Computed values

At the HSE06 hybrid DFT level, VOF [Pnma, No. 62] shows a largest sphere-integrated V moment magnitude of 1.60 μB.

According to HSE06 hybrid DFT, V<sub>4</sub>O<sub>5</sub>F<sub>7</sub> [P1, No. 1] has a largest sphere-integrated V moment magnitude of 0.79 μB and a largest sphere-integrated O moment magnitude of 0.13 μB.

At the HSE06 hybrid DFT level, ThHBr<sub>2</sub> [R3m, No. 160] shows a largest sphere-integrated Th moment magnitude of 0.23 μB.

According to HSE06 hybrid DFT, Cs<sub>2</sub>VCl<sub>4</sub>F<sub>2</sub> [C2/m, No. 12] has a largest sphere-integrated V moment magnitude of 0.75 μB.

At the HSE06 hybrid DFT level, Mn2O(PO4) [P-1] shows a largest sphere-integrated Mn moment magnitude of 4.12 μB.

According to HSE06 hybrid DFT, Cu<sub>2</sub>O(SeO<sub>4</sub>) [C2/c, No. 15] has a largest sphere-integrated Cu moment magnitude of 0.74 μB.

At the HSE06 hybrid DFT level, Ca<sub>4</sub>Mn<sub>3</sub>O<sub>10</sub> [Pbca, No. 61] shows a largest sphere-integrated Mn moment magnitude of 2.56 μB.

According to HSE06 hybrid DFT, Sr<sub>4</sub>RhO<sub>6</sub> [R-3c, No. 167] has a largest sphere-integrated Rh moment magnitude of 0.59 μB. Experimentally, it has an ordered moment of 0.66 μB (for Rh, at 3 K, by neutron diffraction, on a polycrystal).

At the HSE06 hybrid DFT level, Y2Co2GeSiC [Cm] shows a largest sphere-integrated Co moment magnitude of 1.36 μB.

At the HSE06 hybrid DFT level, Tl2MnBr5 [P4/mmm] shows a largest sphere-integrated Mn moment magnitude of 4.07 μB.

At the HSE06 hybrid DFT level, Fe<sub>4</sub>OF<sub>6</sub> [C2/c, No. 15] shows a largest sphere-integrated Fe moment magnitude of 3.49 μB.

According to HSE06 hybrid DFT, Ba<sub>5</sub>Co<sub>5</sub>O<sub>13</sub>Cl [C2/m, No. 12] has a largest sphere-integrated Co moment magnitude of 3.01 μB and a largest sphere-integrated O moment magnitude of 0.34 μB. In experiments on Ba5Co5O13Cl (10H, P63/mmc), the ordered moment is 0.61 μB (for Co, outer octahedral Co3+ site).